Computed values

Within GFN1-xTB (tight binding), monoclinic SnSi3Ge6 (space group Cm, No. 8) (shear strain of +2.25% between the [010] and [100] directions) is found to have an energy relative to the unstrained cell of 1.043 meV/atom and a shear stress of 0.611 GPa.
Within rMS-RPBEl, AuBe5-type ZrNi5 (space group F-43m, No. 216) is found to have a volume of 12.3 Å³ per atom.
orthorhombic ZrZn (space group Pnma, No. 62) was studied in LDA (VWN), where its density of states within about 0.2 eV of the Fermi level equals 0.667 states/eV per atom.
xenotime YPO4 (space group I41/amd) was studied in HSE06+BSE, where its binding energy of the lowest direct exciton equals 1.011 eV, its energy of the lowest bright exciton equals 7.151 eV and its refractive index at 589 nm with excitons equals 1.828. As measured, YPO4 (I41/amd) has a refractive index of 1.72.
Within DD-r²SCANH, monoclinic WAlO4 (space group C2/m, No. 12) is found to have a calculated band gap of 2.86 eV.
Within HSE, orthorhombic Ti2O (space group Pnnm, No. 58) is found to have a volume of 11.9 Å³ per atom.
B2 AlCo (space group Pm-3m) was studied in HSE (remark: doubtful), where its calculated band gap equals 0.00 eV. Experimentally, AlCo (Pm-3m) has a band gap of 0 eV (metallic, no gap).
orthorhombic Ti2AgAl3 (space group Cmmm, No. 65) was studied in LDA, where its energy of formation equals -0.38 eV per atom.
Within PBEsol+DMFT, orthorhombic Sr2OsRuFe2Si4 (space group C222, No. 21) (remark: not the ground state) is found to have a largest lasting moment of a d shell in the paramagnet of 1.243 μB, a largest instantaneous moment of a d shell of 2.038 μB and a mass enhancement of the quasiparticles of 2.201.
Within revTPSS, monoclinic Mo2TiTe6 (space group C2/m, No. 12) (with the lattice vectors of Zr2TiTe6) is found to have a calculated band gap of 0.00 eV.
hexagonal WAs2 (space group P6422, No. 181) was studied in HSE, where its lowest optical phonon at the zone centre (negative if imaginary) equals -104.4 cm⁻¹.
trigonal Y2InAlN4 (space group P3m1, No. 156) was studied in GGA-PBEsol, where its mean electron mass equals 0.17 electron masses.
hexagonal HfTa2 (space group P-62m, No. 189) was studied in r²SCAN, where its volume equals 19.6 Å³ per atom.
tetragonal Sn4S5 (space group I4/m, No. 87) was studied in optB88-vdW, where its density of states within about 0.2 eV of the Fermi level equals 0.460 states/eV per atom.
cubic Sc6SiGeC2 (space group Fm-3m, No. 225) (-0.8% equibiaxial strain in (001)) was studied in GGA-PBEsol, where its volume equals 16.7 Å³ per atom.
Within r²SCAN50, orthorhombic Zn2TaN3 (space group Cmc21, No. 36) is found to have a calculated band gap of 6.59 eV. Measurements on Zn2TaN3 (alloy, P63mc) find a band gap of 2.4 eV (film, UV-Vis absorption).
Within PET-MAD-S 1.6 (machine-learned potential), LuHfZr2N (space group P4/mmm) is found to have an energy of formation of -0.74 eV per atom.
Within EAM (force field), orthorhombic TaPt2 (space group Immm, No. 71) (P = 6 GPa) (remark: doubtful: it relaxed to a cell whose proportions differ from the given one's by over 8%) is found to have a lowest optical phonon at the zone centre (negative if imaginary) of 66.05 cm⁻¹.
Within GGA-PBEsol, NbMo5PtIr (space group Pmm2) (remark: without LO-TO splitting) is found to have a top optical phonon of 317 cm⁻¹.
W (space group Im-3m) (+0.5% uniaxial strain along [111]) was studied in PET-OMat-S (machine-learned potential), where its volume equals 16.2 Å³ per atom. When unstrained W (Im-3m) is measured, the volume is 15.85 Å³/atom (298 K, diffraction).
Within WC, NiAs-type BaO (space group P63/mmc) (+2.4% uniaxial strain along [1-100]) (remark: without LO-TO splitting) is found to have a top optical phonon of 425 cm⁻¹. When unstrained BaO (Fm-3m) is measured, the highest zone-centre phonon is 146 cm⁻¹ (infrared TO mode).
Within PBEsol+DMFT, tetragonal HfTiSi2S8 (space group I-4m2, No. 119) (uniaxially strained by -2.25% along [100]) is found to have a largest lasting moment of a d shell in the paramagnet of 0.070 μB and a largest instantaneous moment of a d shell of 1.474 μB.
Within AM05, tetragonal Mg2GeO4 (space group I-42m, No. 121) is found to have a shear modulus (Hill average) of 26.48 GPa, a Young's modulus (Hill average) of 70.71 GPa, an elastic constant C11 of 111.6 GPa, an elastic constant C12 of 65.74 GPa and an elastic constant C13 of 62.20 GPa. In experiments on Mg2GeO4 (spinel, Fd-3m), the shear modulus is 110 GPa (single crystal, 298 K).
Within r²SCAN, trigonal MnRu3Ga2 (space group P-3m1, No. 164) is found to have an energy of formation of -0.33 eV per atom.